Within WC, lithium fluoride (LiF) (ε = +1.6% along [001], all other strain components zero) is found to have an electron effective mass of 0.88 m₀.

ordered Sc0.5Al0.5N in No. 156 was studied in DFT-PBEsol (remark: doubtful), where its electron effective mass equals 0.80 m₀.

Within PET-MAD-S 1.6 (machine-learned potential), beta-gallium telluride (remark: doubtful: it includes the strain energy of another functional's geometry) is found to have an E − E(P-6m2) of -0.92 meV per atom.

Within DFT-PBE, ordered Sn0.2Si0.8C in No. 156 is found to have a cell parameter a of 3.198 angstrom, a lattice parameter c of 13.15 angstrom, a calculated density of 4.150 g/cm3 and a mean nearest-neighbour (NN) spacing of 1.913 angstrom.

NaOH in R3m was studied in SevenNet-0 (machine-learned potential), where its volume equals 10.5 Å^3/atom. In experiments on NaOH (P21/m), the volume is 10.98 Å³/atom (diffraction).

Al2Cu in C2/m (+0.5% biaxial strain in the (001) plane) was studied in DFT-PBE, where its calculated energy gap equals 0.00 eV. Experiment gives unstrained Al2Cu (Al2Cu type, I4/mcm) a band gap of 0 eV (a metal, no gap).

Within DFT-r2SCAN, ZnGaAlO4 in No. 74 (biaxially strained by +4.5% in the (100) plane) is found to have a calculated energy gap of 3.13 eV.

Within SevenNet-l3i5 (machine-learned potential), W2MoGeSi5 in No. 8 (uniaxial strain ε = -1% along [010]) is found to have an energy relative to the unstrained structure of 1.314 meV per atom and a tension-positive uniaxial stress of -3.014 GPa.

Within PBE+U, LiCuMnF6 in No. 102 is found to have a cell parameter a of 4.630 angstrom and a lattice parameter c of 9.556 angstrom.

Within LAK, a sheet of ZrTiSn2S8 is found to have an electron affinity (EA) of 5.65 eV.

PdAg3 in Pnnm was studied in DFT-PBE, where its volume equals 17.1 Å^3/atom.

Ru2Co3Ni3 in No. 99 was studied in MACE-MPA-0 (machine-learned potential), where its bulk elastic modulus equals 218 GPa.

HMnO2 in No. 14 (uniaxial strain ε = +1.5% along [100]) was studied in PET-OMat-S (machine-learned potential), where its volume equals 9.0 Å^3/atom. In the lab, unstrained HMnO2 (Pnma) shows a volume of 8.72 Å³/atom (diffraction).

Within DFT-r2SCAN, InNbC2 in No. 186 is found to have a calculated energy gap of 0.55 eV.

Within DFT (LDA), InAlO3 in R32 (remark: doubtful: it includes the strain energy of another functional's geometry) is found to have a formation energy from the elements of -2.49 eV/atom.

YPb2 in Cmce was studied in DFT-PBEsol, where its volume equals 28.2 Å^3/atom. When YPb2 (Cmcm) is measured, the volume is 27.77 Å³/atom (diffraction).